Task: estimate the GGA-PBE result for wurtzite AsGa (P6$_3$mc, #186).
Answer: volume 24 Å³/atom
Measurements on AsGa (F-43m) find a volume of 22.59 Å³/atom (diffraction).

Task: estimate the GGA-PBEsol result for β-Sn (I4$_1$/amd, #141).
Answer: volume 27 Å³/atom
In experiments on it, the volume is 27.05 Å³/atom (diffraction).

Task: estimate the DFT-LDA result for chalcopyrite CuInSe$_2$ (I$\bar{4}$2d, #122).
Answer: volume 24 Å³/atom
Experiment gives CuInSe2 (I-42d) a volume of 24.29 Å³/atom (diffraction).

Task: estimate the PET-OMat-S (machine-learned potential) result for Ruddlesden-Popper O$_4$Sr$_2$Zr (I4/mmm, #139) (-3% (001) biaxial strain).
Answer: volume 15 Å³/atom

Q: What does PET-OMat-S (machine-learned potential) give for MoNb$_3$O$_6$ (R3, #146)?
A: The volume is 12 Å³/atom.

Q: What does GGA-PBEsol give for Fe$_6$GaSn (P$\bar{6}$m2, #187) (FM ordering)?
A: The volume is 12 Å³/atom.

Task: estimate the MACE-MPA-0 (machine-learned potential) result for NbO$_8$Ti$_3$ (C222, #21).
Answer: volume 12 Å³/atom

Task: estimate the GGA-PBE result for Pb2HfSnO6 (Fm-3m) (at 4.5 GPa).
Answer: volume 14 Å³/atom

Q: What does bond-order (force field) give for Cd$_2$Te$_3$Zn (I$\bar{4}$m2, #119)?
A: The volume is 32 Å³/atom.

Task: estimate the MACE-MPA-0 (machine-learned potential) result for Al$_2$GaN$_3$ (Cmc2$_1$, #36) (-0.8% (001) biaxial strain).
Answer: volume 11 Å³/atom

Task: estimate the GGA-PBEsol result for antiperovskite OSnSr$_3$.
Answer: volume 26 Å³/atom

Task: estimate the PET-OMAD-S (machine-learned potential) result for Nb$_5$Sn$_3$ (I4/mcm, #140).
Answer: volume 19 Å³/atom

Q: What does PET-OMat-S (machine-learned potential) give for wurtzite BeS (P63mc) (at 20 GPa)?
A: The volume is 12 Å³/atom.

Task: estimate the GGA-PBEsol result for Au$_3$Cu$_5$In$_8$ (P$\bar{3}$m1, #164).
Answer: volume 20 Å³/atom

Q: What does MACE-MPA-0 (machine-learned potential) give for BaCaTa2O6 (I-42m)?
A: The volume is 13 Å³/atom.

Task: estimate the MEAM (force field) result for CoCu (P6$_3$/mmc, #194) (uniaxial strain ε = +0.8% along [1$\bar{1}$00]).
Answer: volume 12 Å³/atom

Q: What does GGA-PBEsol give for AlCu2InO4 (P-3m1)?
A: The volume is 12 Å³/atom.

Q: What does GGA-PBEsol give for CuLaOS (P4/nmm, #129) (uniaxial strain ε = +3% along [110])?
A: The volume is 16 Å³/atom.
Experiment gives unstrained CuLaOS (P4/nmm) a volume of 17.00 Å³/atom (diffraction).

Q: What does rev-vdW-DF2 give for HgCdTe2 (F-43m)?
A: The volume is 37 Å³/atom.

Task: estimate the r²SCAN result for In2GaTe2Se (Immm) (at 1 GPa).
Answer: volume 27 Å³/atom

Q: What does SevenNet-0 (machine-learned potential) give for Fe2GaN3 (Imm2) (+2.4% biaxial strain in the (100) plane)?
A: The volume is 11 Å³/atom.

Task: estimate the PBE+D3 result for hcp Au (P6$_3$/mmc, #194) (-1.6% (11$\bar{2}$0) biaxial strain).
Answer: volume 17 Å³/atom
Experimentally, unstrained Au (P63/mmc) has a volume of 17.77 Å³/atom (diffraction).

Task: estimate the GGA-PBE result for Al$_2$GaInP$_4$ (R3m, #160) (-3% (0001) biaxial strain).
Answer: volume 21 Å³/atom

Task: estimate the r²SCAN result for GeMgNP (P3m1, #156).
Answer: volume 17 Å³/atom

Task: estimate the MACE-MPA-0 (machine-learned potential) result for La$_3$NbO$_7$ (Cmcm, #63) (uniaxial strain ε = -1.5% along [100]).
Answer: volume 15 Å³/atom
In the lab, unstrained La3NbO7 (Cmcm) shows a volume of 15.01 Å³/atom (diffraction).

Q: What does GGA-PBE give for FeLi$_2$P$_2$S$_6$ (P312, #149)?
A: The volume is 19 Å³/atom.

Q: What does SevenNet-0 (machine-learned potential) give for NaTe2O6 (Fd-3m)?
A: The volume is 16 Å³/atom.

Task: estimate the MACE-MPA-0 (machine-learned potential) result for Ge2HfNbO6 (P4/mmm).
Answer: volume 14 Å³/atom

Task: estimate the GFN1-xTB (tight binding) result for NbS$_8$W$_3$ (Imm2, #44).
Answer: volume 17 Å³/atom

Task: estimate the GGA-PBE result for Ag$_3$Al$_2$Cu$_3$ (R$\bar{3}$m, #166).
Answer: volume 15 Å³/atom

Q: What does r²SCAN give for CuOTl (P4$_3$22, #95)?
A: The volume is 21 Å³/atom.

Q: What does GGA-PBE give for F$_4$K$_2$Mn (I4/mmm, #139)?
A: The volume is 17 Å³/atom.